First-principles data

r²SCAN predicts that Zr$_{3}$Pd$_{2}$PtZn$_{3}$ (space group P$\bar{6}$2m, #189) has a mean atomic volume of 17 A^3/atom.
r²SCAN+U predicts that InAlW$_{2}$O$_{8}$ (space group P$\bar{3}$m1, #164) has a mean atomic volume of 16 A^3/atom.
r²SCAN gives BaCaMgZn (space group F$\bar{4}$3m, #216) a mean atomic volume of 33 A^3/atom.
r²SCAN+rVV10 gives BaCaPb$_{2}$Cl$_{8}$ (space group Pmmm, #47) a mean atomic volume of 28 A^3/atom.
r²SCAN+rVV10 predicts that AgReCl4 (space group P-1) has a mean atomic volume of 24 A^3/atom.
r²SCAN+rVV10 predicts that Rb$_{4}$I$_{3}$Cl (space group Cmmm, #65) has a mean atomic volume of 45 A^3/atom.
r²SCAN gives BaMg$_{2}$InSn (space group P4/nmm, #129) a mean atomic volume of 29 A^3/atom.
r²SCAN predicts that CsRbCdPb (space group P2$_{1}$/m, #11) has a mean atomic volume of 45 A^3/atom.
r²SCAN predicts that BaZn$_{3}$Ga$_{2}$ (space group C2/m, #12) has a mean atomic volume of 20 A^3/atom.
r²SCAN gives ScCd$_{7}$ (space group Cmcm, #63) a mean atomic volume of 21 A^3/atom.
r²SCAN gives La$_{2}$GaSn$_{2}$ (space group C2/m, #12) a mean atomic volume of 29 A^3/atom.
r²SCAN+rVV10 predicts that HgIn$_{2}$Se$_{3}$S (space group P1, #1) has a mean atomic volume of 28 A^3/atom.
r²SCAN predicts that Y$_{2}$Pt$_{4}$InSn$_{3}$ (space group P$\bar{4}$m2, #115) has a mean atomic volume of 22 A^3/atom.
r²SCAN+U predicts that LiNi$_{2}$AtO$_{6}$ (space group R3, #146) has a mean atomic volume of 11 A^3/atom.
r²SCAN predicts that Y$_{6}$Zn$_{5}$Si (space group Cmmm, #65) has a mean atomic volume of 22 A^3/atom.
r²SCAN predicts that YRhO3 (space group Pnma) has a mean atomic volume of 11 A^3/atom.
r²SCAN predicts that Ca$_{4}$MgSn$_{3}$ (space group I4/mcm, #140) has a mean atomic volume of 29 A^3/atom.
r²SCAN gives Zr$_{3}$Fe$_{8}$Co (space group R3m, #160) a mean atomic volume of 14 A^3/atom.
r²SCAN predicts that Sc$_{3}$Ga$_{4}$Al$_{2}$ (space group C2/m, #12) has a mean atomic volume of 18 A^3/atom.
Experimentally, CaZrO3 (Pm-3m) has a volume of 12.99 Å³/atom (diffraction). r²SCAN predicts that CaZrO$_{3}$ (space group Pbam, #55) has a mean atomic volume of 13 A^3/atom.
r²SCAN gives MnNi$_{5}$Si (space group P4/mmm, #123) a mean atomic volume of 12 A^3/atom.
Experimentally, Ba(OCN)I (Pnma) has a volume of 23.53 Å³/atom (298 K, diffraction). r²SCAN predicts that Ba(OCN)I (space group Pnma, #62) has a mean atomic volume of 24 A^3/atom.
r²SCAN gives HfZr$_{2}$ (space group P$\bar{6}$2m, #189) a mean atomic volume of 23 A^3/atom.
r²SCAN predicts that Ca$_{2}$Ni$_{4}$AlSn$_{3}$ (space group P$\bar{4}$m2, #115) has a mean atomic volume of 19 A^3/atom.